Computed values

MgScYAl in F-43m by PET-OMAD-S (machine-learned potential) -> isotropic aggregate V_P 5.397 km s⁻¹, isotropic aggregate V_S 3.132 km s⁻¹, elastic-constant Debye temperature T_D 367.9 K
YHfRuIr in I4/mmm by DFT (LDA) (remark: doubtful: it includes the strain energy of another functional's geometry) -> formation energy per atom -0.76 eV/atom
Ta3Ir5 in Amm2 by MS-PBEl -> cell volume per atom 15.1 A^3/atom
tetragonal YC2 by DFT-PBEsol -> cell volume per atom 13.5 A^3/atom; vs lab value: volume 13.95 Å³/atom (diffraction)
CaAuInGa in C2/m by WC -> density of states N(E) averaged over approximately E_F ± 0.2 eV 0.314 states/eV per atom
CsSr2O6I in R-3 by PBEsol+D3(BJ) -> formation energy per atom -1.93 eV/atom
Hf3BN in R3m by MACE-MPA-0 (machine-learned potential) (remark: without LO-TO splitting) -> highest optical phonon frequency at Γ 547 cm^-1
Ba2LuWO6 in C2/m by DFT-HSE06 (remark: without LO-TO splitting) -> highest optical phonon frequency at Γ 812 cm^-1
CaRe2O8 in P-3m1 by r²SCAN+D3(BJ) -> hole effective mass m_h* harmonically averaged over directions 3.288 m_0
Ta2WRu in Fm-3m by SevenNet-0 (machine-learned potential) -> formation energy per atom -0.30 eV/atom
Ga2AlInAs3Sb in Cm by HISS -> cell volume per atom 25.2 A^3/atom
HfSTe in C2/m by r²SCAN+rVV10 -> formation energy per atom -1.39 eV/atom
AlPO4 in I-4 by DFT-PBEsol -> c33 59.95 GPa, c44 15.41 GPa, Poisson's ratio ν_H in the Hill approximation 0.088, isotropic aggregate V_P 4.680 km s⁻¹, isotropic aggregate V_S 3.146 km s⁻¹, elastic-constant Debye temperature T_D 407.8 K; vs lab value: AlPO4 (α-quartz type, P3121): Poisson's ratio 0.09 (298 K, Hill average from single-crystal constants, ultrasonic pulse), longitudinal speed of sound 5.29 km/s (298 K, Hill average from single-crystal constants, ultrasonic pulse), transverse speed of sound 3.55 km/s (298 K, Hill average from single-crystal constants, ultrasonic pulse), Debye temperature 492.5 K (298 K, from elastic constants, ultrasonic pulse)
Ge5Si3 in Pm, (001) plane strained biaxially by +2.4% by vdW-DF2 (remark: doubtful: the gap is so narrow that the bands may be crossed or inverted) -> calculated lowest direct bandgap 0.082 eV
In3Al4P7 in R3m by PET-OMAD-S (machine-learned potential) -> bulk elastic modulus 74 GPa
Ta2Si3C4Ge in I-4m2 by DFT-r2SCAN -> density of states N(E) averaged over approximately E_F ± 0.2 eV 0.525 states/eV per atom
Zr5CN4 in P-6m2 by DFT-HSE06 (remark: doubtful: it includes the strain energy of another functional's geometry) -> formation energy per atom -1.20 eV/atom
PtIr3Ge2Si2 in Amm2 by SevenNet-0 (machine-learned potential) -> G_Hill 35.78 GPa, Hill-averaged Young's modulus 101.0 GPa, Poisson's ratio ν_H in the Hill approximation 0.411, isotropic aggregate V_P 4.176 km s⁻¹, isotropic aggregate V_S 1.621 km s⁻¹, elastic-constant Debye temperature T_D 222.7 K
LiAgGa2S4 in I-42m, -1.2% biaxial strain in the (001) plane by DFT-r2SCAN (remark: without LO-TO splitting) -> highest optical phonon frequency at Γ 396 cm^-1
MgO in P42/mnm, -0.5% uniaxial strain along [110] by DFT-PBEsol -> frequency of the lowest Γ-point optical mode (negative values denote imaginary frequencies) 103.5 cm^-1, isotropic average of the lattice thermal conductivity tensor at 300 K 69.59 W/mK, lattice thermal conductivity κ_⊥ (normal to c) at 300 K 62.35 W/mK, c-axis lattice thermal conductivity at 300 K 84.07 W/mK, κ_l,avg (300 K, no isotope scattering) 75.15 W/mK; vs lab value: unstrained MgO (Fm-3m): thermal conductivity 60 W/(m K) (295 K), thermal conductivity 38 W/(m K) (ceramic, 298 K); unstrained MgO (cubic, Fm-3m): thermal conductivity 37.7 W/(m K) (311 K)
Sr2YAlAg2Se6 in Cm by DFT-PBEsol -> calculated lowest direct bandgap 0.625 eV
CsTlO2 in R3m by DFT-PBEsol -> elastic-constant Debye temperature T_D 208.3 K
Pb3MgSe2Te2 in R3m, +1% biaxial strain in the (10-10) plane by DFT (LDA) -> cell volume per atom 28.5 A^3/atom
Be2Zn2TeSe3 in Pm, (100) plane strained biaxially by +2% by DFT-r2SCAN -> distance from Se to its farthest first-shell neighbor 2.521 Å, strain along the (100) plane normal -0.859 %
wurtzite BeO in P63mc, -2% biaxial strain in the (10-10) plane by rMS-RPBEl -> E(ε) − E(0) 9.006 meV atom⁻¹, mean biaxial stress (tension positive) -10.20 GPa
Ba2ScTiO6 in Fm-3m by DFT (LDA) -> density of states N(E) averaged over approximately E_F ± 0.2 eV 0.682 states/eV per atom
CsLuO2 in P6_3/mmc, lattice fixed to that of RbLuO2 by DFT-HSE06 -> calculated lowest direct bandgap 4.497 eV
Ba4Pt in P2/m by rev-vdW-DF2 -> cell volume per atom 53.5 A^3/atom
FrBr2 in C2/m by DFT-PBEsol -> effective mass of electrons 0.85 m_0
MgIn2GeO6 in R-3 by DFT (LDA) (remark: doubtful: it includes the strain energy of another functional's geometry) -> formation energy per atom -2.12 eV/atom
LaGaAl in C2/m by r²SCAN+D4+SOC -> formation energy per atom -0.63 eV/atom
CdZn4Se5 in R3m by vdW-DF-cx -> cell volume per atom 23.8 A^3/atom